a fit to the RPA's screening (on r2SCAN's bands) predicts that monoclinic Sn₃S₂Br₂ in C2/m, #12 has an inverse screening length of 1.17 Å⁻¹.
r2SCAN+rVV10 gives tetragonal CaTeI in P4/nmm, #129 a heat of formation of -1.4 eV/atom.
r2SCAN+rVV10, from the Fermi surface gives orthorhombic HfTaPb₅Te in Pmmn, #59 an average plasma frequency of 4.75 eV.
r²SCAN predicts that hexagonal NaBaP in P6̄2m, #189 has a high-frequency dielectric constant ε_∞ of 7.29, a wavenumber of the softest optical phonon of 67 cm⁻¹, a frequency of the highest optical mode at the Γ point (LO–TO splitting included) of 258 cm⁻¹ and a vibrational frequency of sodium moving in phase with its own copies of 159 cm⁻¹.
r2SCAN+rVV10 predicts that LiBr2 in I4/mmm has a heat of formation of -1.1 eV/atom.
r²SCAN predicts that rock-salt InN in Fm-3m has a magnetization M of 0.0 Bohr magnetons per atom.
Experimentally, SrAl4O7 (C2/c) has a volume of 13.03 Å³/atom (diffraction). r²SCAN predicts that monoclinic SrAl₄O₇ in C2/c, #15 has an average volume per atom of 13 A^3/atom.
r2SCAN+rVV10 gives BaTi3O6 in C2/m a theoretical density of 4.37 g/cm3 and a crystal binding energy relative to isolated atoms of 6.69 eV/atom.